Calculated properties

Formula & Space group & System & Method & Remark & net magnetization [μ_B/atom] & experiment \\
\hline
CoCu2 & I4/mmm & +1% biaxial strain in the (110) plane & vdW-DF-cx & - & 0.5 & - \\
RbVFeF7 & Cmcm & - & DFT (r2SCAN) & - & 0.6 & - \\
trigonal BrMn$_{2}$P & P3m1, No. 156 & - & rev-vdW-DF2 & - & 0.0 & - \\
rhombohedral CuNi$_{2}$Ti & R3m, No. 160 & - & DFT-PBEsol & - & 0.1 & - \\
rhombohedral Fe$_{2}$HfO$_{6}$Sr & R3, No. 146 & +1% equibiaxial strain in (0001) & DFT (r2SCAN) & - & 0.0 & - \\
La2MnCoPb2 & P-4m2 & - & WC & - & 0.8 & - \\
Sr3NbRu2O9 & Cmmm & - & DFT-PBE & - & 0.2 & - \\
rhombohedral FeO$_{3}$Sc & R32, No. 155 & - & PBEsol0 & - & 0.0 & - \\
monoclinic AlNa$_{2}$O$_{4}$V & C2/m, No. 12 & AFM, alternating (001) planes & DFT-PBE & - & 0.0 & - \\
BaCrSb2 & I4/mmm & - & DFT-PBEsol & not the ground state & 1.0 & - \\
orthorhombic Ba$_{2}$CrO$_{4}$ & Pnma, No. 62 & - & PBE+U & - & 0.3 & - \\
hexagonal CuO$_{2}$Zn & P$\bar{6}$m2, No. 187 & - & DFT (r2SCAN) & doubtful & 0.2 & - \\
MnBi2Te4 & - & sheet, +1% biaxial strain in its plane & RPBE & - & 0.7 & - \\
full-Heusler MnNi$_{2}$Sn & - & -2.25% equibiaxial strain in (111) & revTPSS & - & 1.0 & unstrained MnNi2Sn (Fm-3m): saturation moment per atom = 0.97 μB (low-temperature magnetization) \\
orthorhombic FeVO$_{4}$ (iron(III) vanadate) & Immm, No. 71 & - & LAK & - & 0.0 & - \\
cubic CoNiSi & F$\bar{4}$3m, No. 216 & - & DFT (r2SCAN) & - & 0.6 & - \\
orthorhombic O$_{4}$TiV & Pmn2$_{1}$, No. 31 & - & revTPSS & - & 0.2 & - \\
V2STe2 & P3m1 & -2.4% biaxial strain in the (0001) plane & DFT-PBE & - & 0.0 & - \\
monoclinic AgCrO$_{2}$ (silver chromium dioxide) & C2/m, No. 12 & - & DFT (r2SCAN) & - & 0.0 & - \\
triclinic K$_{2}$Mn$_{3}$O$_{14}$Si$_{5}$ & P$\bar{1}$, No. 2 & - & DFT (r2SCAN) & - & 0.2 & - \\
RuTaO4 & Cmmm & - & DFT (LDA) & - & 0.0 & - \\
VCuBr2F & P2/m & at 5 GPa & DFT (LDA) & - & 0.6 & - \\
orthorhombic B$_{2}$CoPd$_{3}$ & Fmm2, No. 42 & using the CoNi$_{3}$B$_{2}$ cell parameters & optB86b-vdW & - & 0.0 & - \\
Nb2TiVSe8 & C2/m & - & DFT-PBEsol & - & 0.2 & - \\